At the HSE level, Cu3V2O8 [P-1] shows an atomic volume of 12.8 Å³/atom. As measured, it has a volume of 11.98 Å³/atom (diffraction).